DFT results

Calculations on WAu3 [Pmmn] with DFT-PBEsol yield a formation energy per atom of 0.45 eV/atom.

With hybrid DFT (HSE06), we obtain for LiTaO2 [P63/mmc] a CBM effective mass of 1.70 m_e.

When unstrained Ca2GeO4 (Pnma) is measured, the volume is 14.46 Å³/atom (295 K, diffraction). With revTPSS, we obtain for K2NiF4-type Ca2GeO4 (-1.5% biaxial strain in the (001) plane) an average volume per atom of 11.6 Å³ per atom.

Calculations on TaTi2 intermetallic [Cmmm] with SevenNet-l3i5 (machine-learned potential) (remark: doubtful: it relaxed to a cell whose proportions differ from the given one's by over 8%) yield an arithmetic mean of the Voigt and Reuss shear moduli of 6.00 GPa, a Young's modulus E in the Hill approximation of 17.71 GPa, a Poisson's ratio (Hill) of 0.477, a vL (polycrystal) of 3.953 km/s, a S-wave velocity of the polycrystalline material of 0.829 km/s and an elastic-constant Debye temperature TD of 108.5 K.